First-principles data

Formula; Space group; Functional; Remark; Result; experimental value
Sc15W16MoN48; P1; r2SCANh; the magnetic order is undecided; "maximum magnetic moment on an individual atom 1.45 μB; magnetization 0.04 T"; -
Al7 Co1 Gd8 O24; P-1, triclinic; HSE06; -; "maximum magnetic moment on an individual atom 6.88 μB; magnetization 0.00 T; lowest energy among non-FM spin configurations, referenced to FM -1 meV per magnetic atom"; -
FePO4 (ferric orthophosphate); Pbca, orthorhombic; r2SCAN+U; -; "maximum magnetic moment on an individual atom 3.85 μB; magnetization 0.00 T; lowest energy among non-FM spin configurations, referenced to FM -17 meV per magnetic atom"; FePO4 (Pnma): ordered moment 4.15 μB (for Fe, at 2 K, by neutron diffraction, on a powder)
O48 Pb15 V1 Zr16; P1, triclinic; r2SCAN; the magnetic order is undecided; "maximum magnetic moment on an individual atom 2.10 μB; magnetization 0.03 T; lowest energy among non-FM spin configurations, referenced to FM 0.0 meV per magnetic atom"; -